r2SCAN run on PbHfO3 (R3m), +2% biaxial strain in the (0001) plane finished: computed smallest direct gap = 3.397 eV; vs expt.: unstrained PbHfO3 (perovskite, Pbam): band gap 3.4 eV (optical measurement)
GFN1-xTB (tight binding) run on WMo3S7Se (P3m1), -4.5% uniaxial strain along [1-100] (remark: doubtful: it relaxed to a cell whose proportions differ from the given one's by over 8%) finished: volume = 17.2 Å³/atom